DFT results

compound & symmetry & case & lab value & theory & remark & result \\
\hline
WC-type NbN & P-6m2 & - & NbN (phase not stated): formation enthalpy = -236.4 kJ/mol (298.15 K) & GGA-PBE & - & heat of formation -1.1 eV/atom \\
HgCd3S3Se & #156 & - & - & r²SCAN & - & V/N 26 A^3/atom \\
BeBr2 & Ibam & -1.2% uniaxial strain along [001] & - & PBE+D3(BJ) & - & total (electronic + ionic) dielectric constant 4 \\
iron monosulfide & - & two-dimensional (2D) nanosheet, on the lattice of FeSe & - & GGA-PBEsol & doubtful & average DOS within approximately ±0.2 eV of the Fermi level 0.505 states/eV per atom \\
ZrSi2O6 & C222 & -4.5% biaxial strain in the (100) plane & - & DFT-LDA & - & theoretical lowest direct band-gap energy E_dir 5.027 eV \\
hexagonal cadmium(II) telluride & #186 & +1.6% biaxial strain in the (0001) plane & - & GGA-PBEsol & - & total energy per atom referenced to zero strain 3.688 meV per atom; average in-plane stress (tensile positive) 1.151 GPa \\
TiTa2Nb2Ru5 & P4/mmm & at 7.5 GPa & - & r²SCAN & - & average DOS within approximately ±0.2 eV of the Fermi level 0.820 states/eV per atom \\
B6Sb & #166 & - & - & MACE-MPA-0 (machine-learned potential) & without LO-TO splitting & ω_max(Γ) 869 cm⁻¹ \\
GaBP2 & #160 & -4.5% biaxial strain in the (0001) plane & - & PET-OMat-S+D3(BJ) (machine-learned potential) & - & total energy per atom referenced to zero strain 43.67 meV per atom; average in-plane stress (tensile positive) -10.06 GPa \\
CoAg & #166 & at 6 GPa & - & GGA-PBE & - & total density of states (TDOS) at E_F 0.989 states/eV per atom; mean carrier speed at the Fermi energy 3.601 10⁵ m/s; spin polarization near the Fermi level -71.54 %; highest spin magnetic moment among all atomic sites 1.776 μ_B \\
NiAgCu2 & #160 & -1% uniaxial strain along [0001] & - & MACE-MPA-0 (machine-learned potential) & - & V/N 13 A^3/atom \\
aluminium nitride & #225 & +2% biaxial strain in the (111) plane & AlN (F-43m): smallest direct gap = 5.93 eV (film, spectroscopic ellipsometry) & GW (G0W0@PBE) & - & theoretical lowest direct band-gap energy E_dir 6.356 eV \\
cubic Laves phase LuAl2 & Fd-3m & - & - & GGA-PBEsol & - & average DOS within approximately ±0.2 eV of the Fermi level 0.615 states/eV per atom \\
Zn6SSe5 & #156 & - & - & AM05 & - & V/N 22 A^3/atom \\
Sr3CaSe4 & #65 & -1.6% biaxial strain in the (001) plane & - & r²SCANh & - & theoretical VBM–CBM gap 3.1 eV \\
BaHfO2S & #123 & at 3 GPa & - & DFT-LDA & - & elastic stiffness coefficient c33 272.7 GPa; elastic stiffness coefficient c44 48.72 GPa \\
LiInC12 & #191 & - & - & GGA-PBEsol & - & average DOS within approximately ±0.4 eV of the Fermi level 0.235 states/eV per atom \\
In4GaP4As & #8 & - & - & GLLB-SC & - & m_h* (harmonic average over directions) 0.175 m_0 \\
InGa3Se3S & #156 & +1% uniaxial strain along [0001] & - & PBE+D3(BJ) & - & lowest optical-branch frequency at the BZ center (negative for an imaginary mode) 17.24 cm⁻¹ \\
AgMgBO3 & C2/c & on the lattice of NaMgBO3 & - & GGA-PBEsol & - & average nearest-neighbour interatomic distance 1.684 Å; average Ag-site bond length (8 nearest neighbors) 2.567 Å \\
VW2NbS8 & #156 & - & - & GGA-PBE & - & magnetization M 0.1 μB/atom \\
Pt2SSeTe2 & #156 & - & - & rSCAN & doubtful: it includes the strain energy of another functional's geometry & heat of formation -0.4 eV/atom \\
Al3FeCo2Ni2 & I4mm & -0.8% uniaxial strain along [100] & - & GGA-PBEsol & - & magnetization M 0.6 μB/atom \\
half-Heusler TiPtGe & #216 & +1.6% biaxial strain in the (001) plane & - & GW (G0W0@PBEsol) & - & theoretical VBM–CBM gap 1.1 eV \\
TiCoGa5 & #123 & +2% uniaxial strain along [001] & - & PET-OMAD-S (machine-learned potential) & - & total energy per atom referenced to zero strain 1.809 meV per atom; σ_uniaxial (tensile > 0) 1.930 GPa \\
lead zirconate titanate 50/50 & #99 & - & - & revTPSS & doubtful: it includes the strain energy of another functional's geometry & total-energy difference E − E_Pmm2 -9.68 meV per atom \\
BaSrTi2O6 & P4/mmm & +4.5% shear strain between [110] and [001] & - & r²SCAN & doubtful: the result may have an error that comes from the set-up or the analysis & electron effective mass m* 0.63 m_0 \\
K2NiF4-type Ba2ZrO4 & - & - & - & GGA-PBE & - & bulk modulus K 106 GPa \\
MoSb2 & #58 & +1.6% biaxial strain in the (001) plane & - & PET-OMat-S (machine-learned potential) & - & total energy per atom referenced to zero strain 5.885 meV per atom; average in-plane stress (tensile positive) 2.283 GPa \\
rubidium trifluorocadmate & #221 & - & - & SevenNet-0 (machine-learned potential) & - & heat of formation -2.4 eV/atom \\
CsCl-type cobalt monosilicide & - & - & - & GGA-PBE & doubtful: the cell is unstable against strain in DFT & polycrystalline shear modulus in the Voigt-Reuss-Hill approximation 31.04 GPa; polycrystalline Young's modulus (Hill) 88.63 GPa; elastic stiffness coefficient c11 215.9 GPa; elastic stiffness coefficient c12 198.9 GPa; elastic stiffness coefficient c44 68.05 GPa; VRH Poisson's ratio 0.428 \\
ferberite (ferrous tungstate) & - & spins alternating (001) planes & FeWO4 (P2/c): volume = 11.31 Å³/atom (diffraction) & GGA-PBE & - & V/N 11 A^3/atom \\